Calculated properties

formula, space group, functional, volume per atom [Å^3/atom], expt.
YSc2ZrS4, P2/m, r²SCAN, 18.5, -
Rb₃CaCe₂S₆, C2/m, r²SCAN+rVV10, 28.4, -
Ti₆IrC₄, Cmcm, r²SCAN, 11.9, -
Rb₃TmY₂O₆, C2/m, r²SCAN, 16.8, -
Ce₂CoRu, Pmmn, r²SCAN, 20.9, -
NH₄MnPO₄·H₂O, Pmn2₁, r²SCAN+U+rVV10, 8.7, "volume = 8.78 Å³/atom (21 K, diffraction)"
CaZrCu₄Al₂, P-6m2, r²SCAN, 16.6, -
Pd₅Ag₃, Fmmm, r²SCAN, 15.7, -